Computed values

DFT-r2SCAN predicts that Cu3Sc3SeS5 [P31m] (remark: doubtful) has a directional harmonic mean hole mass ⟨1/mh*⟩⁻¹ of 0.596 m_0.
DFT-PBEsol gives NbAuB [P-62m] a crystallographic density Dx of 12.57 g/cm³, a mean nearest-neighbour distance of 2.371 Å, a cell length a of 6.147 Å, a lattice parameter c of 3.641 Å and an average distance from the Au site to its 12 nearest neighbors of 2.663 Å.
DFT (LDA) gives ZrNbSb [I4/mmm] ((100) in-plane biaxial strain of -1%) a density of states within about 0.2 eV of the Fermi energy of 0.565 states/eV per atom.
rev-vdW-DF2 gives ordered Zn0.5Cd0.5Te [Pmn2_1] a volume of 32.4 Å³ per atom.
DFT-HSE06 gives NbRuMo4 [Cmmm] a calculated bandgap energy of 0.00 eV.
AM05+SOC predicts that Mg2BiS [R-3m] has a density of states within about 0.2 eV of the Fermi energy of 0.232 states/eV per atom.
PET-OMAD-S (machine-learned potential) gives epsilon-FeSi-type NiSi a volume of 11.2 Å³ per atom. In the lab, NiSi (Pnma) shows a volume of 12.15 Å³/atom (diffraction).
DFT-PBEsol predicts that CaZrPbO5 [P-1] has a wavenumber of the lowest-lying optical phonon at the Brillouin zone centre (negative if imaginary) of 62.42 cm⁻¹, an average high-frequency dielectric constant of 5.366 and a n_avg (long-wavelength limit, mean over directions) of 2.317.
DFT-PBEsol gives NaSrAs [F-43m] a volume of 30.3 Å³ per atom. Experiment gives NaSrAs (P-62m) a volume of 27.04 Å³/atom (diffraction).
DFT (LDA) gives Sb3AlNAs3 [Cm] ((001) in-plane biaxial strain of -3%) a strain energy per atom of 10.66 meV per atom and an avg. in-plane stress (+ = tension) of -2.496 GPa.
r²SCANh predicts that RbInSe [Cmcm] (uniaxial strain ε = +2% along [010]) has a calculated bandgap energy of 0.55 eV.
DFT-r2SCAN gives Al2BP3 [P3m1] (3 GPa) a volume of 17.1 Å³ per atom.
DFT-r2SCAN gives Rb2TiF4Cl2 [C2/m] a wavenumber of the lowest-lying optical phonon at the Brillouin zone centre (negative if imaginary) of 36.63 cm⁻¹, an average high-frequency dielectric constant of 2.488 and a n_avg (long-wavelength limit, mean over directions) of 1.577.
DFT-PBEsol gives ordered Mg0.5Zn0.5S [Pmn2_1] a ΔEf of -1.08 eV per atom.
WC predicts that K2AuLiS2 [C2/m] has a directional harmonic mean hole mass ⟨1/mh*⟩⁻¹ of 1.435 m_0.
HISS gives ordered Ba0.75Sr0.25 [Cmmm] a calculated bandgap energy of 0.00 eV.